DFT results

When Sn$_{2}$(BO$_{3}$)I (space group P321) is calculated with HSE06 hybrid DFT, the calculated band-gap energy is 2.87 eV.

When Cd$_{13}$Sb$_{10}$ (space group P-1) is calculated with r2SCAN+rVV10, the energy relative to the most stable decomposition products is 11 meV per atom.

We ran r2SCAN meta-GGA on Mg$_{2}$BeN$_{2}$ (space group Ibam) and found that its atomic volume is 9.1 Å^3/atom.

When Cs$_{7}$PTe$_{2}$ (space group P6$_{3}$/mmc) is calculated with DFT (PBE), the net spin moment is 0.00 Bohr magnetons per atom.

We ran r2SCAN meta-GGA on La$_{2}$GdAs$_{2}$ (space group P-3m1) and found that its atomic volume is 32.1 Å^3/atom.

When CsLiF2 (space group P4/nmm) is calculated with r2SCAN+rVV10, the atomic volume is 16.3 Å^3/atom. Measurements on CsLiF2 (C2/c) find a volume of 17.88 Å³/atom (diffraction).

We ran r2SCAN+rVV10 on ScBe$_{3}$As$_{3}$ (space group P6$_{3}$/mmc) and found that its atomic volume is 16.5 Å^3/atom.

We ran r2SCAN meta-GGA on ScFe4Si2 (space group Pnnm) and found that its density is 5.84 g/cc, its energy relative to the most stable decomposition products is 20 meV per atom, its E$_{coh}$ per atom is 4.96 eV atom⁻¹ and its total density of states (TDOS) at E$_{F}$ is 0.49 per eV per atom.

We ran r2SCAN meta-GGA on K2NiF4-type Rb$_{2}$MgF$_{4}$ and found that its density is 3.98 g/cc, its energy relative to the most stable decomposition products is -9 meV per atom and its E$_{coh}$ per atom is 4.33 eV atom⁻¹.

We ran DFT (PBE) on KNaCr$_{2}$F$_{6}$ (space group Pc) and found that its density is 3.23 g/cc and its E$_{coh}$ per atom is 4.15 eV atom⁻¹.

When Mg3MnH7 (space group P63/mmc) is calculated with r2SCAN meta-GGA, the density is 2.35 g/cc, the energy relative to the most stable decomposition products is -47 meV per atom and the E$_{coh}$ per atom is 2.53 eV atom⁻¹. When it is measured, the density is 2.3 g/cm³.

We ran r2SCAN meta-GGA on ZrCoGeO (space group P4/nmm) and found that its net spin moment is 0.00 Bohr magnetons per atom.

When ZnGaSbTe (space group R3m) is calculated with r2SCAN with spin-orbit coupling, the r2SCAN valence-band split-off energy is 0.710 eV, the VBM spin splitting (r2SCAN) is 0.000 meV, the r2SCAN-calculated Rashba SOC parameter α of the VB edge is 0.01 eV Å, the r²SCAN spin-splitting energy ΔE at the CBM is 10 meV and the Rashba parameter at the conduction band minimum (r2SCAN) is 0.87 eV Å.

When MnFeCoAs (space group F-43m) is calculated with r2SCAN meta-GGA, the density is 8.82 g/cc, the energy relative to the most stable decomposition products is 279 meV per atom, the E$_{coh}$ per atom is 3.93 eV atom⁻¹ and the total density of states (TDOS) at E$_{F}$ is 0.39 per eV per atom.

We ran DFT (PBE) on Sc$_{6}$NiSi$_{3}$ (space group P2$_{1}$/m) and found that its formation energy per atom is -0.55 eV atom⁻¹.

When LiAuBr$_{4}$ (space group P-42c) is calculated with HSE06 hybrid DFT, the formation energy per atom is -0.68 eV atom⁻¹.